First-principles data

tetragonal AgO; PBE; volume: 14.2 Å³/atom; vs measured: volume 13.31 Å³/atom (diffraction)
rhombohedral Mg₂Ru₅Sn₃ (space group R3̄m, rhombohedral); r²SCAN; volume: 15.7 Å³/atom
SeCl4 (space group I-43m); r2SCAN+D4; volume: 27.5 Å³/atom; vs measured: SeCl4 (C2/c): volume 27.18 Å³/atom (diffraction)
tetragonal IrLuScZn (space group P4/nmm, tetragonal); r²SCAN; volume: 18.4 Å³/atom
tetragonal Ba₄CoOS₄ (space group P4/nmm, tetragonal); r²SCAN; volume: 27.5 Å³/atom
orthorhombic F₇MnPa (space group Imma, orthorhombic); r2SCAN+U; volume: 19.8 Å³/atom
calcite-type BInO₃; r2SCAN+rVV10; volume: 10.4 Å³/atom; vs measured: volume 10.36 Å³/atom (296 K, diffraction)
trigonal CsNO₂ (space group P3₁21, trigonal); r2SCAN+rVV10; volume: 19.9 Å³/atom
monoclinic CsFeTe₂ (space group C2/m, monoclinic); r2SCAN+rVV10; volume: 36.4 Å³/atom
Mg2Ru (space group I4/mmm); r²SCAN; volume: 16.5 Å³/atom
TlCdO2Cl (space group P-3m1); rev-vdW-DF2; volume: 18.5 Å³/atom
tetragonal Al₂NbSc (space group I4/mmm, tetragonal); r²SCAN; volume: 17.6 Å³/atom